[DFT-r2SCAN] hexagonal Sm3Co2In4 (P-6, #174) (remark: 4f moments left out): max. atomic moment = 1.70 Bohr magnetons, magnetisation μ_0M = 0.00 T, magnitude of the spin polarisation P at the Fermi energy = 0.0 %, energy by which FM order is favored over the best competing order = -61 meV per magnetic atom
[r2SCAN+rVV10] LaThAu (Pnma): max. atomic moment = 0.08 Bohr magnetons, magnetisation μ_0M = 0.02 T, magnitude of the spin polarisation P at the Fermi energy = 0.0 %, energy by which FM order is favored over the best competing order = 2 meV per magnetic atom
[DFT-r2SCAN] cubic Laves phase SrRh2: max. atomic moment = 0.26 Bohr magnetons, magnetisation μ_0M = 0.10 T, magnitude of the spin polarisation P at the Fermi energy = 32 %, energy by which FM order is favored over the best competing order = 7 meV per magnetic atom
[r2SCAN+D4] monoclinic TiOF (P21/c, #14) (remark: the magnetic order is undecided): max. atomic moment = 0.68 Bohr magnetons, magnetisation μ_0M = 0.34 T, energy by which FM order is favored over the best competing order = 2 meV per magnetic atom
[r2SCAN+rVV10] rhombohedral Ba3NiRh (R3m, #160): max. atomic moment = 0.09 Bohr magnetons, magnetisation μ_0M = 0.06 T, magnitude of the spin polarisation P at the Fermi energy = 6 %, energy by which FM order is favored over the best competing order = 72 meV per magnetic atom
[DFT-r2SCAN] cubic UAu2In (Fm-3m, #225): max. atomic moment = 2.48 Bohr magnetons, magnetisation μ_0M = 0.00 T, magnitude of the spin polarisation P at the Fermi energy = 0.0 %, energy by which FM order is favored over the best competing order = -60 meV per magnetic atom
[DFT-r2SCAN] alpha-MnAs (P63/mmc): max. atomic moment = 3.73 Bohr magnetons, magnetisation μ_0M = 1.23 T, magnitude of the spin polarisation P at the Fermi energy = 7 %, energy by which FM order is favored over the best competing order = 75 meV per magnetic atom; vs observed: ordered moment = 3.3 μB (for Mn, 4 K, neutron diffraction), saturation magnetisation = 0.842 T (298 K)
[DFT-r2SCAN] La2NiC2 (I4/mmm): max. atomic moment = 0.75 Bohr magnetons, magnetisation μ_0M = 0.00 T, magnitude of the spin polarisation P at the Fermi energy = 0.0 %, energy by which FM order is favored over the best competing order = -51 meV per magnetic atom
[DFT-r2SCAN] UCo2GeSi (I4mm): max. atomic moment = 2.16 Bohr magnetons, magnetisation μ_0M = 0.05 T, magnitude of the spin polarisation P at the Fermi energy = 13 %, energy by which FM order is favored over the best competing order = -55 meV per magnetic atom
[r2SCAN+U] monoclinic MnVO5 (Cm, #8) (remark: the magnetic order is undecided): max. atomic moment = 1.74 Bohr magnetons, magnetisation μ_0M = 0.26 T, energy by which FM order is favored over the best competing order = 2 meV per magnetic atom
[DFT-r2SCAN] hexagonal NbRuAs (P-62m, #189): max. atomic moment = 0.22 Bohr magnetons, magnetisation μ_0M = 0.11 T, magnitude of the spin polarisation P at the Fermi energy = 48 %, energy by which FM order is favored over the best competing order = 6 meV per magnetic atom
[DFT-r2SCAN] tetragonal TbCo2As2 (I4/mmm, #139) (remark: 4f moments left out): max. atomic moment = 0.94 Bohr magnetons, magnetisation μ_0M = 0.26 T, magnitude of the spin polarisation P at the Fermi energy = 1 %, energy by which FM order is favored over the best competing order = 7 meV per magnetic atom
[DFT-r2SCAN] tetragonal EuAg5Cd (I-4m2, #119): max. atomic moment = 6.86 Bohr magnetons, magnetisation μ_0M = 0.59 T, magnitude of the spin polarisation P at the Fermi energy = 24 %, energy by which FM order is favored over the best competing order = 6 meV per magnetic atom
[r2SCAN+U] cubic BaFeO3 (Pm-3m, #221): max. atomic moment = 3.60 Bohr magnetons, magnetisation μ_0M = 0.75 T, magnitude of the spin polarisation P at the Fermi energy = 62 %, energy by which FM order is favored over the best competing order = 30 meV per magnetic atom; vs observed: saturation moment per atom = 0.7 μB (cubic perovskite, powder, in a saturating field, magnetisation)
[r2SCAN+rVV10] orthorhombic ZrAgAu (Cmcm, #63) (remark: the magnetic order is undecided): max. atomic moment = 0.21 Bohr magnetons, magnetisation μ_0M = 0.08 T, magnitude of the spin polarisation P at the Fermi energy = 28 %, energy by which FM order is favored over the best competing order = -1 meV per magnetic atom
[DFT-r2SCAN] orthorhombic ZrTi2Ga (Amm2, #38) (remark: the magnetic order is undecided): max. atomic moment = 0.99 Bohr magnetons, magnetisation μ_0M = 0.11 T, magnitude of the spin polarisation P at the Fermi energy = 2 %
[DFT-r2SCAN] BaGd2O4 (Pnma): max. atomic moment = 6.85 Bohr magnetons, magnetisation μ_0M = 0.00 T, energy by which FM order is favored over the best competing order = -3 meV per magnetic atom
[DFT-PBE] cubic Ni3VS4 (P-43m, #215): max. atomic moment = 0.50 Bohr magnetons, magnetisation μ_0M = 0.17 T, magnitude of the spin polarisation P at the Fermi energy = 15 %, energy by which FM order is favored over the best competing order = 6 meV per magnetic atom
[DFT-r2SCAN] trigonal Eu2OF2 (P-3m1, #164) (remark: the magnetic order is undecided): max. atomic moment = 6.70 Bohr magnetons, magnetisation μ_0M = 2.02 T, energy by which FM order is favored over the best competing order = 1 meV per magnetic atom
[r2SCAN+rVV10] CsRaBaPt (P3m1): max. atomic moment = 0.08 Bohr magnetons, magnetisation μ_0M = 0.02 T, magnitude of the spin polarisation P at the Fermi energy = 23 %, energy by which FM order is favored over the best competing order = 4.3 meV per magnetic atom
[DFT-r2SCAN] PbFCl-type GdOCl: max. atomic moment = 6.86 Bohr magnetons, magnetisation μ_0M = 0.00 T, energy by which FM order is favored over the best competing order = -4 meV per magnetic atom
[DFT-r2SCAN] monoclinic Sm3Co2Ge4 (C2/m, #12) (remark: 4f moments left out): max. atomic moment = 1.30 Bohr magnetons, magnetisation μ_0M = 0.00 T, magnitude of the spin polarisation P at the Fermi energy = 0.0 %, energy by which FM order is favored over the best competing order = -36 meV per magnetic atom
[DFT-r2SCAN] tetragonal Dy5Pd2Al (I4/mcm, #140) (remark: 4f moments left out): max. atomic moment = 0.05 Bohr magnetons, magnetisation μ_0M = 0.04 T, magnitude of the spin polarisation P at the Fermi energy = 0.0 %
[DFT-r2SCAN] orthorhombic FeSb2 (Pnnm, #58): max. atomic moment = 2.13 Bohr magnetons, magnetisation μ_0M = 0.00 T, magnitude of the spin polarisation P at the Fermi energy = 0.0 %, energy by which FM order is favored over the best competing order = -24 meV per magnetic atom